Calculated properties

MACE-MPA-0 (machine-learned potential) predicts that Co3Ni (R-3m) has an E_form of 0.01 eV/atom. LAK gives orthorhombic B₄BiAsSb₂ (No. 38) (-0.8% biaxial strain in the (001) plane) an absorption edge at α = 10 μm⁻¹ of 2.970 eV, a R at 589 nm of 31.26 %, an index of refraction at 589 nm of 3.536, an extinction coefficient k at 589 nm of 0.052, an index of refraction at 193 nm of 2.183 and an extinction coefficient k at 193 nm of 3.114. PBEsol predicts that orthorhombic BaIrIn₂ (No. 63) (+1% biaxial strain in the (001) plane) has a D(E) averaged from about 0.2 eV below to about 0.2 eV above EF of 0.503 states/eV per atom, a total energy per atom referenced to zero strain of 0.541 meV/atom and a mean in-plane stress σ∥ (positive = tensile) of 0.462 GPa. OFR2 gives rhombohedral TiSn₂Te₆ (No. 148) a D(E) averaged from about 0.2 eV below to about 0.2 eV above EF of 0.728 states/eV per atom. r2SCAN gives monoclinic CaBiSe₂Br (No. 12) (+0.75% biaxial strain in the (001) plane) a cell volume per atom of 31.1 Å³/atom. r2SCAN predicts that Pb3Sn2Se5 (I4/mmm) (+0.5% biaxial strain in the (001) plane) has a cell volume per atom of 28.9 Å³/atom. rev-vdW-DF2 predicts that monoclinic silver tetrachloroaurate (AgAuCl₄) (No. 12) has an absorption edge at α = 10 μm⁻¹ of 0.857 eV, a R at 589 nm of 22.09 %, an index of refraction at 589 nm of 2.742, an extinction coefficient k at 589 nm of 0.273, an index of refraction at 193 nm of 2.501 and an extinction coefficient k at 193 nm of 1.108. PBEsol predicts that triclinic Cd₂ZnC₁₀N₄O₈H₁₄Cl₄ (No. 2) (remark: doubtful) has a harmonic mean of the directional hole effective masses of 4.143 m_e. SevenNet-l3i5 (machine-learned potential) gives orthorhombic Y₄NiGa₃ (No. 44) a cell volume per atom of 23.3 Å³/atom. HSEsol gives FeSi-type PtAl (+1.5% uniaxial strain along [110]) a D(E) averaged from about 0.2 eV below to about 0.2 eV above EF of 0.150 states/eV per atom, a total energy per atom referenced to zero strain of 2.218 meV/atom and a uniaxial normal stress (compression negative) of 3.397 GPa. r²SCAN+D3(BJ) predicts that monoclinic Al₂Te₂S₃ (No. 12) (on the lattice of Ga2Te2S3) has a calculated lowest direct bandgap of 1.239 eV. HSE06 gives orthorhombic Cs₂PdF₃Br (No. 38) (-1.5% biaxial strain in the (001) plane) a calculated lowest direct bandgap of 3.429 eV, a total energy per atom referenced to zero strain of 1.551 meV/atom and a mean in-plane stress σ∥ (positive = tensile) of -0.534 GPa. MACE-MPA-0 (machine-learned potential) predicts that triclinic ordered Mg₀.₅Cd₀.₅Mn₂SSe₂ (No. 1) (remark: not the ground state) has a cell volume per atom of 25.8 Å³/atom. PBEsol predicts that monoclinic Ru₆AgCu (No. 12) (on the lattice of Co6AgCu) has a mean nearest-neighbour distance of 2.480 Å and an average of the 12 shortest interatomic distances from the Ru site of 2.522 Å. MACE-MPA-0 (machine-learned potential) gives trigonal Zr₃NbMg₂C₂ (No. 164) (P3m1 order with 0% unlike pairs) a bulk modulus B of 74 GPa. HSE06 predicts that InGaB4As6 (Cm) (-1% uniaxial strain along [001]) has a cell parameter a of 6.320 Å, a unit-cell parameter b of 10.88 Å, a lattice constant c of 6.258 Å, a density ρ of 5.587 g cm⁻³, a mean nearest-neighbour distance of 2.146 Å and a smallest first-neighbour distance of arsenic of 2.074 Å. HSE06+D3(BJ) gives triclinic C₂₂H₂₄S₄ (No. 2) (remark: doubtful: the cell isn't fully relaxed) a calculated lowest direct bandgap of 2.659 eV and a harmonic mean of the directional hole effective masses of 2.012 m_e. r²SCAN+SOC gives KOsO3 (Pm-3m) a calculated bandgap energy of 0.00 eV. HSE06 gives trigonal La₂Y₃LuO₉ (No. 156) (-1.6% biaxial strain in the (10-10) plane) a calculated lowest direct bandgap of 5.521 eV, a total energy per atom referenced to zero strain of 2.168 meV/atom and a mean in-plane stress σ∥ (positive = tensile) of -1.511 GPa. PBEsol gives cubic Mg₂GeSe₄ (No. 227) (+1.5% biaxial strain in the (001) plane, other dimensions held) a calculated bandgap energy of 0.00 eV. When unstrained Mg2GeSe4 (orthorhombic, Pnma) is measured, the band gap is 2.02 eV (single crystal). PET-MAD-S 1.6+D3(BJ) (machine-learned potential) predicts that stannite-type Cu₂HgSnTe₄ (+1.5% biaxial strain in the (100) plane) has a cell volume per atom of 30.1 Å³/atom. rSCAN predicts that cubic aluminum nitride (AlN) (No. 225) has a cell volume per atom of 8.2 Å³/atom. In experiments on AlN (P63mc), the volume is 10.43 Å³/atom (diffraction). SevenNet-l3i5 (machine-learned potential) gives Pb2ZrTaO6 (Fm-3m) a lowest optical phonon frequency at Γ (imaginary shown as negative) of -60.04 cm-1. DSH predicts that triclinic C₂₀H₁₆Br₂ (No. 2) (-0.8% biaxial strain in the (001) plane) has a calculated lowest direct bandgap of 5.729 eV.